Simulation summary

Formula	Space group	Case	Theory	Remark	Result	expt.
AuCu9Ga2	P3m1	-	DFT (PBE)	-	formation enthalpy 0.03 eV atom⁻¹	-
W2S3Se	-	sheet, +1% uniaxial strain along a shortest lattice vector	hybrid DFT (HSE06)	doubtful	conduction band minimum below the vacuum level 3.51 eV	-
CsRbSnBr6	F-43m	-	optB88-vdW	-	calculated electronic band gap 0.70 eV	-
Ga4PAs2Sb	P1	P1-ordered, unlike-pair fraction 60%	PET-OMat-S (machine-learned potential)	-	atomic volume 24.5 Å³ per atom	-
Ga2BAs3	Imm2	-1% biaxial strain in the (010) plane	DFT (LDA)	-	atomic volume 18.6 Å³ per atom	-
titanium orthosilicate	Cmmm	(010)-plane biaxial strain: -2.25%	DFT (PBE)	-	strain energy E_s 22.77 meV/atom; ⟨σ_∥⟩ (tension positive) -18.22 GPa	-
TiWGe	P-62m	under 6 GPa	SCAN	-	density of electronic states g(E) within roughly 0.2 eV on either side of the Fermi level 0.775 states/eV per atom	-
TiSnSe4	P2/m	-	PET-MAD-S 1.6 (machine-learned potential)	doubtful: it includes the strain energy of another functional's geometry	formation enthalpy -0.80 eV atom⁻¹	-
barium vanadium sulfide	P6_3/mmc	at the lattice parameters of BaHfS3	DFT (PBE)	-	average nearest-neighbor distance 2.636 Å; average nearest-neighbor distance at the 6-coordinate V site 2.430 Å	-
CoFeN2	P-4m2	-	PET-OMat-S (machine-learned potential)	-	bulk modulus K 259 GPa	-
ZrTiPb2	Pmma	-	DFT (LDA)	-	calculated electronic band gap 0.00 eV	-
WMo2N3	P6_3/mmc	-2.4% equibiaxial strain in (0001), other strain components zero	PET-OMat-S (machine-learned potential)	-	strain energy E_s 30.14 meV/atom; ⟨σ_∥⟩ (tension positive) -21.20 GPa	-
Ge2N2O	Cmc2_1	(001)-plane biaxial strain: +3%	DFT (PBE)	doubtful	hole effective mass (harmonic mean over directions) 2.654 mₑ; strain energy E_s 15.04 meV/atom	-
AlBN2	P3m1	(0001)-plane biaxial strain: -1.5%	DFT (r2SCAN)	-	out-of-plane strain normal to (0001) 0.378 %	-
Ba2SeS	P4/mmm	(001)-plane biaxial strain: +3.6%	DFT (PBEsol)	-	wavenumber of the lowest-lying optical phonon at the Brillouin zone centre (negative if imaginary) 52.61 cm^-1	-
Ge5Si3	P3m1	at 2 GPa	DFT (PBE)	-	wavenumber of the lowest-lying optical phonon at the Brillouin zone centre (negative if imaginary) 50.67 cm^-1	-
yavapaiite-type BaGeP2O8	C2/m	under uniaxial strain of -2% in the [100] direction	DFT (PBEsol)	-	distance from P to its farthest first-shell neighbor 1.565 Å; strain averaged over the two transverse directions 0.274 %	-
cubic cadmium(II) sulfide	F-43m	-	HSE06+D3(BJ)	-	calculated electronic band gap 2.20 eV	band gap = 2.5 eV (β, zincblende)
InGa3O6	R32	-	GFN1-xTB (tight binding)	-	atomic volume 11.1 Å³ per atom	-
Ga3AlB2N6	Amm2	-	rev-vdW-DF2	doubtful	hole effective mass (harmonic mean over directions) 0.598 mₑ	-
CdHgTe2	P3m1	under 4 GPa	DFT (r2SCAN)	-	calculated smallest direct gap 0.383 eV	-
GeSb2Se4	-	two-dimensional (2D) nanosheet	optB86b-vdW	doubtful	conduction band minimum below the vacuum level 4.93 eV	-
AgIn	P-6m2	+1% biaxial strain in the (11-20) plane	DFT (PBEsol)	-	out-of-plane strain normal to (11-20) -1.953 %	-
PbZnTe2	P3m1	-	PET-MAD-S 1.6 (machine-learned potential)	doubtful: it relaxed to a cell whose proportions differ from the given one's by over 8%	atomic volume 33.2 Å³ per atom	-
delafossite PtCoO2	-	-	DFT (PBE)	-	⟨v_F⟩ 5.372 10⁵ m/s; orientationally averaged unscreened plasma frequency 4.291 eV; ħω_p,ab 5.252 eV; orientationally averaged ρλ figure of merit 22.34 10⁻¹⁶ Ω m²; basal-plane ρλ 14.92 10⁻¹⁶ Ω m²	-
WVS2Se2	P3m1	-	DFT (LDA)	-	density of states at the Fermi level 0.647 states/eV per atom; largest local spin magnetic moment μ_spin 0.000 μ_B	-
Na2SeO	P6_3mc	-	DFT (PBEsol)	without LO-TO splitting	highest Γ-point phonon frequency 497 cm^-1	-
ZrTaWSi6	P2	under uniaxial strain of +0.75% in the [010] direction	DFT (PBEsol)	-	atomic volume 14.6 Å³ per atom	-
Pb2MnHgO4	P4/mmm	under 2.5 GPa	DFT (PBE)	-	hole effective mass (harmonic mean over directions) 0.303 mₑ; largest local spin magnetic moment μ_spin 2.544 μ_B	-
Mo2S2SeTe	P3m1	-	DFT (r2SCAN)	doubtful: it includes the strain energy of another functional's geometry	formation enthalpy -0.72 eV atom⁻¹	-
elemental silver	-	-	EAM (force field)	-	shear modulus (VRH average) 29.87 GPa; Young's modulus (Voigt–Reuss–Hill average) 81.78 GPa; elastic stiffness constant C11 124.8 GPa; elastic stiffness constant C12 93.83 GPa; elastic stiffness constant C44 46.28 GPa; Poisson's ratio (Voigt–Reuss–Hill average) 0.369	shear modulus = 30.3 GPa (293 K, isotropic aggregate), Young's modulus = 78 GPa (approximate), C11 = 124 GPa (single crystal, 300 K), C12 = 92 GPa (cubic, 298 K), C44 = 45.5 GPa (fcc, single crystal), Poisson's ratio = 0.379 (298 K)
TiSi2O6	C222	-	DFT (PBE)	-	unit cell dimension a 5.200 Å; b-axis length 9.514 Å; c 5.874 Å; ρ_calc 2.286 g cm⁻³; average nearest-neighbor distance 1.658 Å; shortest center-to-vertex distance in the O coordination polyhedron 1.634 Å	-